Formula & Space group & System & Method & Remark & Result & observed \\
\hline
Ni$_{3}$Cu$_{3}$Sn$_{2}$ & No. 160 & under 3 GPa pressure & r2SCAN meta-GGA & - & mean atomic volume 13.0 A^3/atom & - \\
AlNbTe$_{4}$ & No. 23 & +6.75% [010]/[001] shear strain & optB88-vdW & - & calculated E$_{g}$ 0.46 eV & - \\
Ba$_{2}$SrTi$_{3}$O$_{9}$ & No. 65 & under 16 GPa pressure & PBE+U & doubtful & direction-averaged hole mass m$_{h}$ (harmonic mean) 1.056 m_e & - \\
HfSnS$_{2}$Se$_{2}$ & No. 10 & +0.5% equibiaxial strain in (100) & RPBE & doubtful: it includes the strain energy of another functional's geometry & E(ε) − E(0) -2.353 meV/atom & - \\
ZrMoC$_{2}$ & No. 166 & under uniaxial strain of -3.6% in the [0001] direction, other dimensions fixed & LAK & - & N(E) within ~0.2 eV of E$_{F}$ 0.310 states/eV per atom; average Fermi velocity 5.296 10⁵ m/s & - \\
ordered In$_{0.25}$Ga$_{0.75}$Se & No. 156 & - & RPBE+D3 & doubtful: it includes the strain energy of another functional's geometry & formation energy per atom -0.59 eV per atom & - \\
ordered Hf$_{0.25}$Zr$_{0.75}$O$_{2}$ & No. 25 & - & DFT (PBE) & - & formation energy per atom -3.39 eV per atom & - \\
ordered Sn$_{0.1}$Si$_{0.4}$Ge$_{0.5}$ & No. 119 & uniaxial strain ∥ [110]: -1% & DFT (PBEsol) & - & length of lattice vector a 3.980 Å; unit-cell edge length c 28.34 Å; crystal density 4.397 g cm⁻³; ⟨d$_{NN}$⟩ 2.425 Å; shortest bond length from Sn to its first coordination sphere 2.579 Å; longest Sn bond length in the first coordination shell 2.579 Å & - \\
SnSe$_{2}$ & - & two-dimensional crystal, biaxially strained in plane by +1.2% & DFT (PBE) & - & ⟨d$_{NN}$⟩ 2.759 Å; thickness between the outermost atoms 3.162 Å; shortest bond length from Sn to its first coordination sphere 2.759 Å; longest Sn bond length in the first coordination shell 2.759 Å & - \\
BC8 Si & - & - & RPBE & doubtful & shear modulus (VRH average) 59.53 GPa; Young's modulus (Voigt–Reuss–Hill average) 143.1 GPa; single-crystal elastic constant C11 162.1 GPa; single-crystal elastic constant C12 38.75 GPa; single-crystal elastic constant C44 58.17 GPa; Voigt-Reuss-Hill Poisson ratio ν$_{VRH}$ 0.201 & Si (Fd-3m): shear modulus = 66.6 GPa (isotropic aggregate from single-crystal elastic constants), Poisson's ratio = 0.223 (isotropic average of measured elastic constants); Si (diamond, Fd-3m): Young's modulus = 160 GPa \\
trigonal Te & No. 152 & uniaxial strain ∥ [11$\bar{2}$0]: -0.75% & DFT (PBEsol) & - & lowest ω$_{opt}$(Γ) (< 0 if imaginary) 79.30 1/cm & - \\
Mn$_{2}$Rh$_{2}$SbBi$_{3}$ & No. 6 & - & RPBE & - & magnetic moment 0.00 μ_B/atom & - \\
Li$_{12}$Mn$_{4}$SO$_{11}$ & No. 38 & +3% equibiaxial strain in (010) & DFT (PBEsol) & not the ground state & largest atomic spin magnetic moment 2.913 μ_B; E(ε) − E(0) 8.695 meV/atom; mean biaxial stress (tension positive) 4.247 GPa & - \\
Hf$_{2}$SnO$_{6}$ & No. 164 & - & MACE-MPA-0 (machine-learned potential) & - & mean atomic volume 11.0 A^3/atom & - \\
Zr3Mo2VN6 & P3m1 & - & SevenNet-l3i5 (machine-learned potential) & - & K$_{0}$ 295 GPa & - \\
rutile NiF$_{2}$ & No. 136 & (001) biaxial strain, ε$_{∥}$ = +1.6%, ε$_{⊥}$ = 0 & DFT (PBE) & - & magnetic moment 0.00 μ_B/atom & - \\